Calculated properties

Calculations on SnSi2Se6 (C2/c) with HSE06 hybrid DFT yield a volumetric mass density of 4.221 g cm⁻³, a mean nearest-neighbour (NN) spacing of 2.301 angstrom, an a of 13.47 angstrom, a lattice constant b of 13.65 angstrom, a c-axis lattice parameter of 6.195 angstrom and a β (conventional cell) of 116.4 deg.
With DFT (PBEsol), we obtain for Ta2CoRu3 (R-3m) a volumetric mass density of 13.93 g cm⁻³, a mean nearest-neighbour (NN) spacing of 2.587 angstrom, an a of 5.015 angstrom, a c-axis lattice parameter of 11.88 angstrom, a mean bond length at the Co site for 6-fold coordination of 2.453 angstrom and a mean bond length at the Ru site for 6-fold coordination of 2.490 angstrom.
As measured, GeO2 (P3221) has a density of 4.23 g/cm³ (trigonal, C8 type) and a = 4.986, c = 5.647 Å (hexagonal). With r2SCAN meta-GGA, we obtain for alpha-quartz GeO2 (P3221) a volumetric mass density of 4.257 g cm⁻³, a mean nearest-neighbour (NN) spacing of 1.746 angstrom, an a of 4.989 angstrom, a c-axis lattice parameter of 5.681 angstrom and a mean bond length at the Ge site for 4-fold coordination of 1.749 angstrom.
With HSE06 hybrid DFT, we obtain for ZnCdMnNbO6 (P1) a volumetric mass density of 6.187 g cm⁻³, a mean nearest-neighbour (NN) spacing of 1.940 angstrom, an a of 5.153 angstrom, a lattice constant b of 5.345 angstrom, a c-axis lattice parameter of 5.441 angstrom and a mean bond length at the Zn site for 3-fold coordination of 2.062 angstrom.
With r2SCAN meta-GGA, we obtain for Ca3Zn9In2Ga (Fmm2) a volumetric mass density of 5.558 g cm⁻³, a mean nearest-neighbour (NN) spacing of 2.661 angstrom, an a of 6.162 angstrom, a lattice constant b of 18.17 angstrom, a c-axis lattice parameter of 10.76 angstrom and a mean bond length at the Ga site for 5-fold coordination of 2.537 angstrom.
With r²SCAN+D3(BJ), we obtain for Sn3TiTe8 (R-3m) a volumetric mass density of 6.343 g cm⁻³, a mean nearest-neighbour (NN) spacing of 2.859 angstrom, an a of 8.250 angstrom, a c-axis lattice parameter of 18.99 angstrom and a mean bond length at the Sn site for 6-fold coordination of 2.966 angstrom.
With r2SCAN meta-GGA, we obtain for Hf6HgBiPb (P-6) a volumetric mass density of 13.82 g cm⁻³, a mean nearest-neighbour (NN) spacing of 2.906 angstrom, an a of 7.803 angstrom, a c-axis lattice parameter of 3.844 angstrom, a mean bond length at the Bi site for 9-fold coordination of 3.035 angstrom and a mean bond length at the Pb site for 9-fold coordination of 3.021 angstrom.
With DFT (PBEsol), we obtain for V2Fe4Ni3Pt3 (I4/mmm) a volumetric mass density of 12.26 g cm⁻³, a mean nearest-neighbour (NN) spacing of 2.569 angstrom, an a of 3.633 angstrom, a c-axis lattice parameter of 22.30 angstrom, a mean bond length at the Pt site for 12-fold coordination of 2.589 angstrom and a mean bond length at the Ni site for 12-fold coordination of 2.589 angstrom.
Calculations on Hf2B3C (Imm2) with r2SCAN meta-GGA yield a volumetric mass density of 11.62 g cm⁻³, a mean nearest-neighbour (NN) spacing of 1.980 angstrom, an a of 3.043 angstrom, a lattice constant b of 7.165 angstrom, a c-axis lattice parameter of 5.263 angstrom and a mean bond length at the B site for 3-fold coordination of 1.764 angstrom.
Calculations on Bi3S4 (C2/m) with r²SCAN+D3(BJ) yield a volumetric mass density of 6.892 g cm⁻³, a mean nearest-neighbour (NN) spacing of 2.762 angstrom and a mean bond length at the S site for 3-fold coordination of 2.793 angstrom.
With r2SCAN meta-GGA, we obtain for ordered PdSe0.25S1.75 (R3) a volumetric mass density of 5.692 g cm⁻³, a mean nearest-neighbour (NN) spacing of 2.207 angstrom, an a of 8.428 angstrom, a c-axis lattice parameter of 10.37 angstrom, a mean bond length at the Se site for 4-fold coordination of 2.466 angstrom and a mean bond length at the S site for 4-fold coordination of 2.410 angstrom.
In the lab, CsMnBr3 (P63/mmc) shows a density of 4.34 g/cm³ (CsNiCl3 type, X-ray density) and a = 7.618, c = 6.519 Å (powder X-ray diffraction). With DFT (PBEsol), we obtain for CsMnBr3 (P6_3/mmc) (remark: not the ground state) a volumetric mass density of 4.503 g cm⁻³, a mean nearest-neighbour (NN) spacing of 2.877 angstrom, an a of 7.543 angstrom, a c-axis lattice parameter of 6.399 angstrom and a mean bond length at the Cs site for 12-fold coordination of 3.838 angstrom.
Calculations on ordered Sc2Te0.5Se2.5 (C2) with HSE06 hybrid DFT yield a volumetric mass density of 4.620 g cm⁻³, a mean nearest-neighbour (NN) spacing of 2.690 angstrom, an a of 11.85 angstrom, a lattice constant b of 6.837 angstrom, a c-axis lattice parameter of 7.463 angstrom and a β (conventional cell) of 123.4 deg.
With r²SCAN+D3(BJ), we obtain for NbPtS2TeSe (P1) a volumetric mass density of 7.088 g cm⁻³, a mean nearest-neighbour (NN) spacing of 2.456 angstrom, an a of 6.937 angstrom, a lattice constant b of 7.012 angstrom, a c-axis lattice parameter of 7.086 angstrom and a mean bond length at the Se site for 3-fold coordination of 2.606 angstrom.
Calculations on InAl2Ga3Te3Se3 (Cm) with r²SCAN+D3(BJ) yield a volumetric mass density of 4.794 g cm⁻³, a mean nearest-neighbour (NN) spacing of 2.511 angstrom, an a of 17.29 angstrom, a lattice constant b of 3.954 angstrom, a c-axis lattice parameter of 10.44 angstrom and a β (conventional cell) of 104.4 deg.
With r2SCAN meta-GGA, we obtain for Ca2Cu3Al (P6_3/mmc) a volumetric mass density of 4.563 g cm⁻³, a mean nearest-neighbour (NN) spacing of 2.772 angstrom, an a of 5.426 angstrom, a c-axis lattice parameter of 8.499 angstrom and a mean bond length at the Cu site for 12-fold coordination of 2.908 angstrom.
With HSE06 hybrid DFT, we obtain for GaAl3As2PBi (Cm) a volumetric mass density of 4.622 g cm⁻³, a mean nearest-neighbour (NN) spacing of 2.465 angstrom, an a of 8.189 angstrom, a lattice constant b of 8.200 angstrom, a c-axis lattice parameter of 5.783 angstrom and a β (conventional cell) of 90.09 deg.
Calculations on SnWMoSe5S (Cm) with r²SCAN+D3(BJ) yield a volumetric mass density of 6.884 g cm⁻³, a mean nearest-neighbour (NN) spacing of 2.518 angstrom, an a of 16.63 angstrom, a lattice constant b of 3.418 angstrom, a c-axis lattice parameter of 7.428 angstrom and a β (conventional cell) of 109.4 deg.
Calculations on Sb16Te5Se (P2/m) with r²SCAN+rVV10 yield a volumetric mass density of 6.416 g cm⁻³, a mean nearest-neighbour (NN) spacing of 2.963 angstrom, an a of 7.433 angstrom, a lattice constant b of 4.307 angstrom, a c-axis lattice parameter of 21.68 angstrom and a β (conventional cell) of 96.39 deg.
With r2SCAN meta-GGA, we obtain for Zr4Ti2Ge3 (Amm2) a volumetric mass density of 6.496 g cm⁻³, a mean nearest-neighbour (NN) spacing of 2.756 angstrom, an a of 3.701 angstrom, a lattice constant b of 12.71 angstrom, a c-axis lattice parameter of 7.375 angstrom and a mean bond length at the Zr site for 11-fold coordination of 3.024 angstrom.
Calculations on Y4Ag4Se3STe4 (Cm) with r2SCAN meta-GGA yield a volumetric mass density of 6.037 g cm⁻³, a mean nearest-neighbour (NN) spacing of 2.793 angstrom, an a of 23.85 angstrom, a lattice constant b of 4.578 angstrom, a c-axis lattice parameter of 7.941 angstrom and a β (conventional cell) of 96.35 deg.
Calculations on Na2CuCl3 (I4/mmm) with DFT (PBEsol) yield a volumetric mass density of 3.056 g cm⁻³, a mean nearest-neighbour (NN) spacing of 2.502 angstrom and a mean bond length at the Cu site for 6-fold coordination of 2.628 angstrom.
With DFT (PBEsol), we obtain for Lu3Au5 (P-62m) a volumetric mass density of 15.31 g cm⁻³, a mean nearest-neighbour (NN) spacing of 2.874 angstrom, an a of 7.250 angstrom, a c-axis lattice parameter of 3.598 angstrom and a mean bond length at the Lu site for 8-fold coordination of 2.951 angstrom.
With r2SCAN meta-GGA, we obtain for Zr2WCrMo2 (C2/m) a volumetric mass density of 9.638 g cm⁻³, a mean nearest-neighbour (NN) spacing of 2.771 angstrom, an a of 9.039 angstrom, a lattice constant b of 5.328 angstrom, a c-axis lattice parameter of 5.260 angstrom and a β (conventional cell) of 123.9 deg.